Simulation summary

With DFT-PBEsol, we obtain for rhombohedral La2O6TiZn in R-3, #148 a cell volume per atom of 12 A^3/atom. In experiments on La2O6TiZn (P21/c), the volume is 12.33 Å³/atom (diffraction).
Calculations on rhombohedral H2HfTe in R-3m, #166 with SCAN+rVV10 yield a cell volume per atom of 14 A^3/atom.
Calculations on trigonal CSi3 in P-3m1, #164 with PET-OMAD-S (machine-learned potential) yield a cell volume per atom of 15 A^3/atom.
With N12, we obtain for trigonal HgPb2SSe2 in P3m1, #156 a cell volume per atom of 34 A^3/atom.
Calculations on tetragonal La2O2Se in I4/mmm, #139 with DFT-PBEsol yield a cell volume per atom of 20 A^3/atom. In experiments on La2O2Se (P-3m1), the volume is 20.44 Å³/atom (diffraction).
Calculations on trigonal Al2Mg2S3Te2 in P-3m1, #164 with rVV10 yield a cell volume per atom of 25 A^3/atom.
Calculations on monoclinic La6N4SSe in C2/m, #12 with DFT-HSE06 yield a cell volume per atom of 21 A^3/atom.
With DFT-r2SCAN, we obtain for zinc-blende BeS in F-43m a cell volume per atom of 14 A^3/atom.
Calculations on orthorhombic Cl4CsLi3 in Cmmm, #65 with DFT-PBEsol yield a cell volume per atom of 23 A^3/atom.
With WC, we obtain for monoclinic O6Ta2Zn in C2, #5 a cell volume per atom of 12 A^3/atom. As measured, O6Ta2Zn (Pbcn) has a volume of 11.32 Å³/atom (diffraction).
With r²SCAN+D3(BJ), we obtain for hexagonal Cu2GeSiZn4 in P-6m2, #187 a cell volume per atom of 14 A^3/atom.
With DFT-r2SCAN, we obtain for CaMgLa2 in Fm-3m a cell volume per atom of 35 A^3/atom.
Calculations on monoclinic S2Sc2Se2Sn in Cm, #8 with SOGGA yield a cell volume per atom of 24 A^3/atom.
With DFT-PBEsol, we obtain for hexagonal AlCaZn in P-62m, #189 a cell volume per atom of 21 A^3/atom.
With r²SCAN+rVV10, we obtain for hexagonal Pd2Si3 in P6_3/mmc, #194 (under uniaxial strain of -1.2% in the [0001] direction) a cell volume per atom of 16 A^3/atom.
Calculations on trigonal Al2NTi6 in P-3m1, #164 with DFT-HSE06 yield a cell volume per atom of 15 A^3/atom.
Calculations on rhombohedral B7Bi3P2Sb2 in R3m, #160 (at a pressure of 7.5 GPa) with r²SCAN+D3(BJ)-ATM yield a cell volume per atom of 16 A^3/atom.
Calculations on CaGaPO in P3m1 with PET-MAD-S 1.6 (machine-learned potential) yield a cell volume per atom of 18 A^3/atom.
Calculations on orthorhombic BaFe2P4Rh2Sr in C222, #21 with DFT-HSE06 yield a cell volume per atom of 18 A^3/atom.
Calculations on rhombohedral F6PdRu in R-3, #148 (under biaxial strain of -0.5% in the (0001) plane) with DFT-r2SCAN yield a cell volume per atom of 13 A^3/atom.
Calculations on triclinic BrLuMoO4 in P-1, #2 (under uniaxial strain of -1.6% in the [001] direction) with DFT-r2SCAN yield a cell volume per atom of 17 A^3/atom.
Calculations on tetragonal Au2HfZr3 in P4mm, #99 with BEEF-vdW yield a cell volume per atom of 21 A^3/atom.
With DFT-PBEsol, we obtain for HfNi2Ga in Immm a cell volume per atom of 14 A^3/atom. As measured, HfNi2Ga (Fm-3m) has a volume of 13.81 Å³/atom (diffraction).
Calculations on tetragonal InNbTi in I4mm, #107 with PET-OMat-S (machine-learned potential) yield a cell volume per atom of 19 A^3/atom.
Calculations on tetragonal In2Rh in I4/mcm, #140 with DFT-HSE06 yield a cell volume per atom of 20 A^3/atom.
Calculations on cubic Cd4STe3 in P-43m, #215 with DFT-PBEsol yield a cell volume per atom of 32 A^3/atom.
With BEEF-vdW, we obtain for orthorhombic CaSi2Y in Amm2, #38 a cell volume per atom of 22 A^3/atom.
Calculations on cubic MgOSr3 in Pm-3m, #221 with SevenNet-0 (machine-learned potential) yield a cell volume per atom of 29 A^3/atom.
Calculations on FrAgF5 in C2/m (-1% biaxial strain in the (010) plane) with DFT-PBEsol yield a cell volume per atom of 18 A^3/atom.
Calculations on hexagonal C6NbTa5 in P-62m, #189 with DFT-r2SCAN yield a cell volume per atom of 12 A^3/atom.
Calculations on tetragonal SiZr2 in I4/mcm, #140 with DFT-HSE06 yield a cell volume per atom of 19 A^3/atom. When it is measured, the volume is 19.39 Å³/atom (diffraction).
Calculations on BaWO3 in Pm-3m with r²SCAN-L yield a cell volume per atom of 13 A^3/atom.